formula & space group & case & observed & method & remark & ω_max(Γ) [cm⁻¹] \\
\hline
TaTiGe & P-62m, hexagonal & - & - & MACE-MPA-0 (machine-learned potential) & without LO-TO splitting & 313 \\
ZrTi3S8 & R-3m, rhombohedral & - & - & rVV10 & without LO-TO splitting & 341 \\
AgIr7 & P4/mmm & - & - & HSE & without LO-TO splitting & 212 \\
2H delafossite CuAlO2 & - & -3.6% (11-20) biaxial strain & unstrained CuAlO2 (delafossite, R-3m): highest zone-centre phonon 767 cm⁻¹ (powder, Raman spectroscopy) & r2SCAN+D3(BJ)-ATM & without LO-TO splitting & 926 \\
SnPb3S3Se & R3m, rhombohedral & - & - & DFT-LDA & without LO-TO splitting & 233 \\
Mg2LaZnP3 & P63/mmc, hexagonal & - & - & BEEF-vdW & without LO-TO splitting & 406 \\
SrCa2AgN & P4/mmm & - & - & GGA-PBEsol & without LO-TO splitting & 292 \\
Ir7In & Fm-3m, cubic & - & - & PET-OMat-S (machine-learned potential) & without LO-TO splitting & 223 \\
Zn3In2O6 & R3m & +3% biaxial strain in the (0001) plane & - & r²SCAN & without LO-TO splitting & 623 \\
Sr3Bi2S4Te2 & R-3m, rhombohedral & - & - & r2SCAN+D3(BJ) & without LO-TO splitting & 274 \\
Pt2S2SeTe & P3m1, trigonal & - & - & rVV10 & without LO-TO splitting & 294 \\
MgHgTe2 & I-42d & at 2 GPa & - & GGA-PBEsol & without LO-TO splitting & 273 \\
orthorhombic ZnGeN2 & Pna21 & -2% uniaxial strain along [100] & unstrained ZnGeN2 (Pna21): highest zone-centre phonon 785.9 cm⁻¹ (single crystal, polarized micro-Raman) & r²SCAN & without LO-TO splitting & 791 \\
MoV2S6 & R-3, rhombohedral & - & - & r2SCAN+rVV10 & without LO-TO splitting & 446 \\
In2AlGaP2Sb2 & Cm, monoclinic & -1.6% (010) biaxial strain & - & HSE & without LO-TO splitting & 373 \\
HfTiOS & R3m, rhombohedral & - & - & GGA-PBEsol & without LO-TO splitting & 409 \\
MgInBr2Cl & P4/mmm & - & - & r²SCAN & without LO-TO splitting & 320 \\
CoSn2 & I4/mcm & +2.4% uniaxial strain along [100] & - & PET-OMat-S (machine-learned potential) & without LO-TO splitting & 211 \\
CH5NO2 & Pc, monoclinic & - & - & rVV10 & without LO-TO splitting & 3128 \\
Fr2AgGaF6 & Fm-3m, cubic & -1.5% (111) biaxial strain & - & PET-MAD-S 1.6 (machine-learned potential) & without LO-TO splitting & 466 \\
Sc2SbBi & P63/mmc & - & - & SevenNet-l3i5 (machine-learned potential) & without LO-TO splitting & 199 \\
Zr4ZnSiC2 & P-6m2, hexagonal & - & - & SevenNet-0 (machine-learned potential) & without LO-TO splitting & 488 \\
Co2Zn2Ge & P-3m1, trigonal & - & - & PET-OMat-S (machine-learned potential) & without LO-TO splitting & 275 \\
InGaAlSb3 & Imm2, orthorhombic & - & - & GGA-PBEsol & without LO-TO splitting & 315 \\